First-principles data

1. Ni2CoMo (I4/mmm, tetragonal): PBEsol atomic volume 11.3 Å^3/atom
2. Rh3Ni7 (C2/m): PBEsol DOS near EF (about ±0.2 eV) 1.651 states/eV per atom, DOS spin polarization near EF -36.22 %, Voigt–Reuss–Hill shear modulus 105.8 GPa, Young's modulus (Voigt–Reuss–Hill average) 275.6 GPa, highest spin moment of any atom 0.691 μB, ν (Hill average) 0.303
3. delafossite CuScO2 (R-3m, rhombohedral), Pb incorporated on the Sc sublattice (Pb_Sc), 1 in every 13 substituted: r2SCAN+rVV10 calculated largest gap near EF 2.200 eV, calculated occupied-unoccupied gap 0.259 eV; vs measured: undoped CuScO2 (3-layer polytype, R-3m): optical gap = 3.88 eV (powder, UV-vis absorption spectra)
4. RuIr3 (P4/mmm), neutral Ru vacancy, 32-atom cell: r²SCAN DOS near EF (about ±0.4 eV) 0.929 states/eV per atom
5. Sn2Ti2Sc2O (I4/mmm, tetragonal), neutral interstitial N (N_i), vs. pure elements, 35 atoms/cell: HSE06 (remark: doubtful: it includes the strain energy of another functional's geometry) E_form -1.42 eV
6. Pd3Te2 (R32, rhombohedral), (0001) surface, 5.3 Å slab: SG4 DOS near EF (about ±0.2 eV) 0.802 states/eV per atom
7. Pt9VSc2 (P4/mmm, tetragonal), neutral interstitial C (C_i), vs. pure elements, 24 atoms/cell: PBEsol E_form 2.16 eV
8. AlSc2Y (P4mm, tetragonal): HSEsol DOS near EF (about ±0.2 eV) 0.945 states/eV per atom, mean Fermi speed 2.541 10⁵ m/s